r2SCAN gives the (110) AlFe surface (Imma) (film 9.6 angstroms in thickness) a calculated band gap of 0.00 eV. Experimentally, bulk AlFe (Pm-3m) has a band gap of 0 eV (metallic, no gap).

r2SCAN predicts that the (11-20) Zn2YBaGe2 surface (P-3m1) (film 6.4 angstroms in thickness) has a calculated band gap of 0.00 eV.

r2SCAN gives W2Nb (P2_1/m) a calculated band gap of 0.00 eV.

HSE06 predicts that Cu2ScYO2TeSe (Imm2) has a calculated band gap of 1.72 eV.

N12 gives IrMn2Sc3Ge3 (Amm2) a calculated band gap of 0.00 eV.

HSE06 gives the (001) SnGe2 surface (I4_1/amd) (18.0-Å-thick slab passivated with hydrogen) a calculated band gap of 0.50 eV.

PBEsol predicts that the (11-20) HgCd2S3 surface (P3m1) (film 4.1 angstroms in thickness) has a calculated band gap of 1.75 eV.

PBEsol predicts that the (110) rock salt PbPo surface (film 7.0 angstroms in thickness) has a calculated band gap of 0.00 eV.

HSE06 predicts that BiKTe2 (R-3m) has a calculated band gap of 1.59 eV.

evGW0@PBEsol gives ordered InSe0.625S0.375 (Cm) a calculated band gap of 1.34 eV.

HSE12s predicts that the (110) AlMn surface (Pm-3m) (film 6.2 angstroms in thickness) has a calculated band gap of 0.00 eV.

HISS predicts that a (0001) film of Rh2Pd3 (about 11 Å thick ({111} on the underlying cubic axes), with Cu for the outermost Rh) has a calculated band gap of 0.00 eV.